Computed values

formula, symmetry, case, functional, calculated least direct gap [eV], observed
tetragonal BiOCl, -, on the r2SCAN+rVV10 structure, "G₀W₀@r2SCAN, plus r2SCAN's shift by spin-orbit coupling", 4.00, "smallest direct gap = 3.5 eV (298 K, optical absorption)"
SrAl2O4, P21, on the r2SCAN structure, HLE17, 5.80, optical gap = 6.5 eV (onset of fundamental absorption in VUV spectra)
Os2Si3, Pbcn, -, r2SCAN0, 2.18, band gap = 2.3 eV (orthorhombic)
KCu4AsS4, P2_1, on the r2SCAN structure, HLE17, 1.90, -
inverse spinel CoGa2O4, Imma, on the r2SCAN+U structure, mTASK, 1.57, -
BiCu3O2(SeO3)2Cl, Pmmn, -, r2SCAN0, 4.77, -
ZrSe3, P21/m, on the r2SCAN+rVV10 structure, evGW0, 1.66, -
CaAlSiN3, Cc, on the r2SCAN structure, QSGW with the vertex, 6.23, "CaAlSiN3 (orthorhombic, Cmc21): band gap = 4.91 eV"